First-principles data

## germanium monotelluride (space group Pmma, no. 51)
r²SCAN+rVV10 results
formation enthalpy: 0.02 eV per atom
lab value: GeTe (R3m): formation enthalpy -7.8 kcal/mol (298 K)

## Ge6SnSe8 (space group R-3), +1.2% shear strain between [1-100] and [0001]
HSE06 results
calculated minimum direct energy gap: 0.946 eV

## TaW5Ti (space group Fmm2)
MACE-MPA-0 (machine-learned potential) results
Voigt–Reuss–Hill shear modulus: 105.5 GPa
VRH Young's modulus: 281.0 GPa
VRH Poisson's ratio: 0.332
longitudinal sound velocity v_l (polycrystalline): 5.028 km s⁻¹
polycrystalline transverse sound velocity: 2.521 km s⁻¹
Debye temperature derived from elastic moduli: 331.3 K

## SrCaGe4O10 (space group P1, no. 1)
rigid-ion Morse (force field) results
remark: doubtful
volume per atom: 12.1 Å3/atom

## Mg2ZnGeO4 (space group C2/m)
MACE-MPA-0 (machine-learned potential) results
remark: without LO-TO splitting
top zone-centre optical mode: 487 cm^-1

## YAlTa2O8 (space group P2, no. 3)
HSE06+BSE results
E_b (lowest direct exciton): 1.028 eV
lowest bright exciton energy: 4.496 eV
spectral reflectance at 589 nm: 13.26 %
real part of the complex refractive index at 589 nm: 2.145

## SnGeSe2 (space group P4/mmm, no. 123)
r2SCAN results
elastic constant C44: 24.08 GPa
VRH Poisson's ratio: 0.230
longitudinal sound velocity v_l (polycrystalline): 4.287 km s⁻¹
polycrystalline transverse sound velocity: 2.538 km s⁻¹
Debye temperature derived from elastic moduli: 286.9 K

## C7H5F2NO (space group P21), at 2 GPa
r²SCAN+D3(BJ)-ATM results
volume per atom: 8.8 Å3/atom
lab value: C7H5F2NO (P21) at ambient pressure: volume 10.34 Å³/atom (123 K, diffraction)

## AuTaS3 (space group Cmcm, no. 63)
OFR2 results
calculated energy band gap: 0.00 eV

## Cs2PdHg2Cl8 (space group C2/m, no. 12), lattice parameters set to Rb2PdHg2Cl8 values
r2SCAN results
calculated minimum direct energy gap: 2.067 eV

## Cs2ScRuO6 (space group Fm-3m)
r2SCAN results
VRH Poisson's ratio: 0.299
longitudinal sound velocity v_l (polycrystalline): 5.936 km s⁻¹
polycrystalline transverse sound velocity: 3.176 km s⁻¹
Debye temperature derived from elastic moduli: 438.0 K

## brannerite-type zinc metavanadate, +2% strain along [001], no Poisson relaxation
HSE06 results
effective mass of electrons: 1.59 m₀

## C4H6N2S2Sn (space group Pmmn, no. 59)
HSE06+D3 results
calculated energy band gap: 5.06 eV

## RuAl3 (space group P6_3/mmc, no. 194)
PBEsol results
spectral reflectance at 589 nm: 35.92 %
real part of the complex refractive index at 589 nm: 3.317
589 nm extinction coefficient: 1.438
real part of the complex refractive index at 193 nm: 1.493
193 nm extinction coefficient: 3.186

## BaAu2HfS4 (space group I222, no. 23)
MS0 results
effective mass of electrons: 0.56 m₀

## Ca2OPo (space group P4/nmm, no. 129)
HSE06 results
calculated energy band gap: 2.58 eV

## Mn2Co3Si (space group Cmmm)
BEEF-vdW results
remark: doubtful: it includes the strain energy of another functional's geometry
formation enthalpy: -0.27 eV per atom

## LuYIn6 (space group P4/mmm, no. 123)
r2SCAN results
a-axis lattice constant: 4.593 angstrom
c-axis length: 9.184 angstrom
crystallographic density D_x: 8.166 g/cm^3
average nearest-neighbor distance: 3.231 angstrom

## anorpiment (arsenic(III) sulfide), at 2 GPa
mTASK results
effective mass of electrons: 0.73 m₀

## NpSO5, atomically thin sheet, +2.4% in-plane biaxial strain
r2SCAN results
magnetic moment per atom: 0.14 μB per atom

## ZrTaHf6 (space group Amm2)
HSE06 results
formation enthalpy: 0.12 eV per atom

## Fe2AlGe (space group P4/mmm, no. 123), P4/mmm-type order, 67% pairs of dissimilar atoms
PBEsol results
a-axis lattice constant: 3.992 angstrom
c-axis length: 2.850 angstrom
crystallographic density D_x: 7.727 g/cm^3
average nearest-neighbor distance: 2.452 angstrom

## RbAu2PSe4 (space group I222, no. 23)
r²SCAN+SOC results
formation enthalpy: -0.43 eV per atom

## IrPdNi4Ge4Si2 (space group I4mm, no. 107), under biaxial strain of +0.8% in the (100) plane
HSE06 results
calculated energy band gap: 0.00 eV

## Cu2AlInO4 (space group R-3m, no. 166), lattice parameters set to Cu2InGaO4 values
HSE06 results
effective mass of electrons: 0.63 m₀

## MgNi5Sn (space group P4/mmm, no. 123)
PBEsol results
elastic constant C33: 220.9 GPa
elastic constant C44: 73.98 GPa
VRH Poisson's ratio: 0.364

## Rb3SF (space group Pm-3m, no. 221)
HSE06 results
calculated minimum direct energy gap: 3.013 eV
median energy of optical excitations: 7.020 eV

## CoPt4 (space group I4/mmm, no. 139)
PBEsol results
bulk modulus B: 273 GPa

## TiMoSnS6 (space group R3, no. 146)
BEEF-vdW results
remark: doubtful: the gap is so narrow that the bands may be inverted
direction-averaged hole mass m_h (harmonic mean): 0.836 m₀

## ZrAuGa (space group P-6m2, no. 187)
r2SCAN results
volume per atom: 18.5 Å3/atom

## Cd2InSbO6 (space group R3, no. 146)
HSE06 results
effective mass of electrons: 0.21 m₀

## Cd4SSe3 (space group P4/mmm, no. 123)
r2SCAN results
remark: doubtful: the gap is so narrow that the bands may be crossed or inverted
calculated minimum direct energy gap: 0.901 eV